| formula | space group | system | expt. | method | remark | result |
|---|---|---|---|---|---|---|
| NiNa2O2 | C2/m | Cu_Ni, 1 out of 7 | - | PBEsol | doubtful: it relaxed to a cell whose proportions differ from the given one's by over 8% | net spin moment of the cell 1 μB; largest spin moment on one atom 0.534 μB |
| Bi2In2Ni3 | C2/m | (001) surface, t_film = 5.1 Å | - | PBEsol | - | work function 4.20 eV |
| ScCl3 | R-3 | sheet, 2 layers | - | PBE+D3(BJ) | doubtful | hole mass (harmonic mean over directions) 1.115 m_e |
| Sn2Ge3Si7 | P3m1 | neutral v_Ge (site 1 of 3), supercell size: 36 atoms | - | LDA | - | density of states within about 0.4 eV of the Fermi level 0.181 states/eV per atom |
| 10H-plumbous iodide | P3m1 | 2D sheet, 2-layer-thick film | PbI2 (R-3m): band gap 2.8 eV (film, 2 layers, scanning tunnelling spectroscopy) | PBEsol | - | calculated band gap 2.36 eV |
| ditantalum pentoxide | Cmmm | (010) surface, t_film = 6.6 Å | Ta2O5 (phase not stated): electron affinity 3.2 eV | HSE06@PBE | - | electron affinity 3.06 eV |
| Cd5Se2Te3 | I-4m2 | (100) surface, 6.7 Å film | - | PBEsol+D3 | - | electron affinity 3.91 eV |
| PdCoGe2 | P2_1 | - | - | PBEsol | - | lattice constant a 4.771 Å; lattice constant b 4.753 Å; lattice constant c 4.865 Å; density 9.351 g/cm³; mean distance to the nearest neighbour 2.402 Å; β of the conventional cell 90.47 ° |
| ordered Sn0.75Si0.25C | P-43m | - | - | LDA | - | volume 13.8 Å³/atom |
| sinoite (disilicon dinitride oxide) | - | (010) surface, t_film = 8.3 Å | - | HSE06@PBE | - | electron affinity 2.94 eV |
| LaGdO3 | P3m1 | (11-20) surface, t_film = 5.7 Å | - | PBEsol | - | surface energy 1.23 J/m2 |
| ordered Sc0.75In0.25N | R-3m | (11-20) surface, t_film = 6.4 Å | - | PBEsol | - | surface energy 2.36 J/m2 |
| NbTaN | P4/nmm | (100) surface, t_film = 6.3 Å | - | PBE | - | work function 3.62 eV |
| C49 titanium disilicide | Cmcm | - | TiSi2 (Fddd): formation enthalpy -170 kJ/mol (give or take 0.029, by high-temperature calorimetry) | PBE | doubtful: it includes the strain energy of another functional's geometry | energy of formation -0.56 eV/atom |
| ordered Si0.5Ge0.25Sn0.25 | P3m1 | (11-20) surface, d_slab = 6.1 Å, hydrogen termination | - | PBE | - | electron affinity 2.88 eV |
| NiCoGe2 | Pmn2_1 | - | - | PBE | - | density of states within about 0.4 eV of the Fermi level 0.451 states/eV per atom |